DFT (PBEsol) run on Cu₃Mn₃BiSb₂ [No. 156] finished: density of states within about 0.2 eV of the Fermi level = 0.522 states/eV per atom, spin polarisation near the Fermi level = -29.93 %, largest spin moment on one atom = 3.921 μB
BLYP run on Ba₂LaAg₃O₇ [No. 47] finished: density of states within about 0.4 eV of the Fermi level = 0.249 states/eV per atom
vdW-DF-cx run on titanium orthosilicate [No. 5], at a pressure of 4 GPa (remark: doubtful) finished: hole mass (harmonic mean over directions) = 3.663 m_e
PBE+D3(BJ) run on MgSnO₂ [No. 99] (remark: doubtful) finished: hole mass (harmonic mean over directions) = 1.691 m_e
LAK run on GaLuO3 [R3] finished: calculated smallest direct gap = 4.198 eV
DFT (PBEsol) run on germanium selenide, free-standing 2D crystal finished: ionization potential = 4.3 eV
rSCAN run on WC-type molybdenum mononitride, +2.4% (0001) biaxial strain finished: density of states within about 0.2 eV of the Fermi level = 0.556 states/eV per atom, mean Fermi velocity = 6.112 10⁵ m/s, energy relative to the unstrained cell = 22.82 meV/atom, mean in-plane stress, positive in tension = 15.18 GPa
DFT-LDA run on ordered CdTe₀.₇₅Se₀.₂₅ [No. 215] finished: lowest optical phonon at the zone centre (negative if imaginary) = 34.97 cm⁻¹
r2SCAN meta-GGA run on PbAl₂TiO₆ [No. 123] finished: volume = 10 Å³ per atom
DFT (PBEsol) run on sodium bifluoride [No. 166] (remark: without LO-TO splitting) finished: top optical phonon = 1710 cm⁻¹ [experimental value: highest zone-centre phonon = 1500 cm⁻¹ (A2u, HF2 asymmetric stretch, broad band, vibrational and neutron spectroscopy)]
DFT (PBEsol) run on ordered AlP₀.₇₅As₀.₂₅ [No. 6], +1.5% (100) biaxial strain finished: mean electron mass = 0.33 electron masses
DFT (PBE) run on Mg₅ZnO₆ [No. 10], +1.5% shear deformation between [001] and [100] finished: static permittivity = 13
DFT (PBE) run on GeBiInTe4, sheet, +0.5% biaxial strain in its plane finished: mean distance to the nearest neighbour = 3.000 Å, height between the outermost atoms = 10.70 Å, shortest distance from Ge to its first shell of neighbours = 3.015 Å, longest distance from Ge to its first shell of neighbours = 3.017 Å
DFT (PBE) run on lithium metasilicate [No. 36] finished: lattice constant a = 9.447 Å, lattice constant b = 5.433 Å, lattice constant c = 4.731 Å, density = 2.461 g/cm³, mean distance to the nearest neighbour = 1.736 Å [experimental value: a = 9.36, b = 5.395, c = 4.675 Å (diffraction, on the paper's own axes), density = 2.52 g/cm³]
PBEsol+U run on ordered PbHf₀.₅Ti₀.₅O₃ [No. 25] finished: mean electron mass = 0.30 electron masses
PBE0@PBE run on high quartz (silica), -1.5% (0001) biaxial strain finished: calculated smallest direct gap = 8.339 eV [experimental value: unstrained SiO2 (P42/mnm): optical gap = 8.75 eV (single crystal, 290 K, optical absorption threshold)]